At the rVV10 level, CdCl2-type cobaltous chloride shows a Co spin moment of 2.50 μB. When it is measured, the ordered moment is 3.1 μB (rhombohedral, for Co, neutron diffraction).
According to r2SCAN+rVV10, L21 Co2FeSi has a Co spin moment of 1.53 μB and a Fe spin moment of 3.10 μB. In the lab, it shows an ordered moment of 1.2 μB (L2_1 full Heusler, for Co, 300 K, XMCD at L2) and an ordered moment of 2.6 μB (L2_1 full Heusler, for Fe, 300 K, XMCD at L2).
At the r2SCAN0 level, Co3S4 (cobalt(II,III) sulfide) (No. 227) shows a Co spin moment of 2.54 μB.
According to r2SCAN0, inverse spinel cobalt ferrite (No. 74) has a Co spin moment of 2.62 μB and a Fe spin moment of 4.08 μB.
At the r2SCAN+D4 level, Co2GaV (No. 225) shows a Co spin moment of 1.11 μB and a V spin moment of 0.01 μB.
At the BEEF-vdW level, CoGa3 (No. 136) shows a Co spin moment of 0.00 μB.
According to vdW-DF2, CoPS3 (cobalt thiophosphate) (No. 12) has a Co spin moment of 1.00 μB. In the lab, it shows an ordered moment of 3.36 μB (for Co, at 4 K, by neutron diffraction, on a single crystal).
According to AM05, ilmenite-type cobalt titanium trioxide has a Co spin moment of 2.43 μB. In the lab, it shows an ordered moment of 3.08 μB (for Co, at 1.5 K, by neutron diffraction, on a powder).